Calculated properties

| Crystal | Symmetry | System | Functional | Remark | Result | measured |
|---|---|---|---|---|---|---|
| Pd5Ge | Cmme | - | MACE-MPA-0 (machine-learned potential) | - | min. optical phonon freq. at Γ (imag. as negative) -63.05 cm-1 | - |
| α-SnSe | Pnma | - | HSE | - | calculated bandgap energy 1.11 eV | band gap 0.9 eV (approximate) |
| CoFeSi | P3m1 | +1% biaxial strain in the (11-20) plane | GGA-PBEsol | - | lattice parameter along the a axis 3.923 Å; unit cell dimension c 4.861 Å; crystallographic density Dx 7.390 g/cm³; mean NN distance 2.361 Å; shortest Co nearest-neighbour distance 2.338 Å; longest Co bond length in the first coordination shell 2.881 Å | - |
| Co2Ag3Ru3 | Amm2 | - | SCAN+rVV10 | - | total magnetic moment per atom 0.72 μB per atom | - |
| C8H19AlCl2N2 | P2_1 | - | r2SCAN+D3(BJ) | doubtful: the cell isn't fully relaxed | mean atomic volume 9.4 A^3/atom | volume 9.81 Å³/atom (100 K, diffraction) |
| Ga4AlNSb4 | R3m | - | HSE | - | heat of formation -0.02 eV/atom | - |
| Ga2Al4As3Bi3 | P3m1 | - | PET-OMat-S (machine-learned potential) | - | min. optical phonon freq. at Γ (imag. as negative) 27.00 cm-1 | - |
| Zn3Mn2Hf | P4/mmm | - | HSE | not the ground state | total magnetic moment per atom 1.42 μB per atom | - |